{"formula": "tetragonal Ge7Si", "sg": "P-4m2, tetragonal", "case": "uniaxially strained by +2% along [100]", "xc": "DFT-PBEsol", "remark": "without LO-TO splitting", "highest zone-center phonon frequency [cm⁻¹]": 380}
{"formula": "rhombohedral Cd4MgSSe4", "sg": "R3m, rhombohedral", "xc": "PET-OMat-S (machine-learned potential)", "remark": "without LO-TO splitting", "highest zone-center phonon frequency [cm⁻¹]": 293}
{"formula": "tetragonal BiNbO4", "sg": "I41/a, tetragonal", "experimental value": "BiNbO4 (Pnna): highest zone-centre phonon 894 cm⁻¹ (powder, Raman scattering at room temperature)", "xc": "DFT-PBEsol", "remark": "without LO-TO splitting", "highest zone-center phonon frequency [cm⁻¹]": 771}
{"formula": "LiBGeO4", "sg": "I-4", "case": "-0.5% biaxial strain in the (110) plane", "xc": "DFT-PBEsol", "remark": "without LO-TO splitting", "highest zone-center phonon frequency [cm⁻¹]": 931}
{"formula": "Ni5Ir", "sg": "P4/mmm", "xc": "MACE-MPA-0 (machine-learned potential)", "remark": "without LO-TO splitting", "highest zone-center phonon frequency [cm⁻¹]": 256}
{"formula": "trigonal Hg6S4SeTe", "sg": "P3m1, trigonal", "xc": "PET-OMat-S (machine-learned potential)", "remark": "without LO-TO splitting", "highest zone-center phonon frequency [cm⁻¹]": 264}
{"formula": "orthorhombic Ag2Ca3Co2N2Sr", "sg": "Fmmm, orthorhombic", "xc": "DFT-HSE06", "remark": "without LO-TO splitting", "highest zone-center phonon frequency [cm⁻¹]": 772}
{"formula": "tetragonal Pb2SeTe", "sg": "P4/mmm, tetragonal", "xc": "DFT-r2SCAN", "remark": "without LO-TO splitting", "highest zone-center phonon frequency [cm⁻¹]": 78}